Compound; Symmetry; Method; Average volume per atom [Å³/atom]; experiment
trigonal Pd3CaP2; P-3m1, #164; r2SCAN; 17.1; -
cubic PbF2; Fm-3m, #225; r2SCANh; 17.2; volume = 17.46 Å³/atom (diffraction)
tetragonal MnKO4; I41/a, #88; PBE; 17.2; MnKO4 (Pnma): volume = 16.20 Å³/atom (diffraction)
rhombohedral Zn4NaSb3; R-3m, #166; PBE; 25.5; Zn4NaSb3 (P63/mmc): volume = 24.94 Å³/atom (295 K, diffraction)